Simulation summary

1. CaYCuTe3 (P21/m): r2SCAN+rVV10+SOC calculated smallest direct gap 0.585 eV
2. Sn₂Se₃ (tin sesquiselenide) (Pnma), (010)-oriented surface, t_film = 4.0 Å: hybrid DFT (HSE06) calculated smallest direct gap 2.808 eV
3. VTe₂H (R3m), 2D slab, 2-layer-thick film: HSE06+D3 calculated smallest direct gap 1.880 eV, hole mass (harmonic mean over directions) 0.325 m_e
4. Cu₂CdSiSSe₃ (Cm): N12-SX calculated smallest direct gap 1.748 eV
5. ZnAl₂Se₄ (zinc aluminum selenide) (I-42m), (101)-oriented surface, t_film = 4.9 Å: sX-LDA calculated smallest direct gap 2.272 eV; vs experiment: bulk ZnAl2Se4 (I-4): band gap = 3.52 eV (13 K, optical energy gap)
6. Cs2TiF6 (Fm-3m), (110) surface, 9.5 Å film: hybrid DFT (HSE06) calculated smallest direct gap 7.097 eV
7. Ga4AlP4As (I-4m2), (100) surface, 3.9 Å film: HSE12 calculated smallest direct gap 3.026 eV
8. Li₄SeO₅ (001) (C2/c), t_film = 3.9 Å: hybrid DFT (HSE06) calculated smallest direct gap 4.982 eV
9. α-magnesium sesquicarbide (001), t_film = 5.6 Å: hybrid DFT (HSE06) calculated smallest direct gap 1.434 eV
10. Na₂LiCoH₆ (11-20) (P-3m1), t_film = 5.0 Å: hybrid DFT (HSE06) calculated smallest direct gap 4.226 eV
11. KZnP, (11-20) surface slab, ~10 Å thick, indexed on the ordered crystal's axes, outermost K replaced by Rb: hybrid DFT (HSE06) calculated smallest direct gap 1.801 eV
12. MgCu2SiSe4 (I-42m), (100) surface, 5.7 Å film: DFT (r2SCAN) (remark: doubtful: the cells may differ in a second way, such as a distortion that only some of them made, so their differences needn't come from the stated change) calculated smallest direct gap 2.636 eV
13. Sr2SbBr (I41/amd): HSE12 calculated smallest direct gap 1.880 eV, hole mass (harmonic mean over directions) 0.477 m_e
14. ordered InP₀.₇₅As₀.₂₅ (11-20) (P3m1), t_film = 10.5 Å: DFT (PBEsol) calculated smallest direct gap 1.173 eV
15. BaAl2Te4 (P4/nbm), (100) surface, 16.9 Å film: hybrid DFT (HSE06) calculated smallest direct gap 2.585 eV
16. IrSF (P3m1), sheet, 4 layers: HSE06+D3(BJ) calculated smallest direct gap 1.048 eV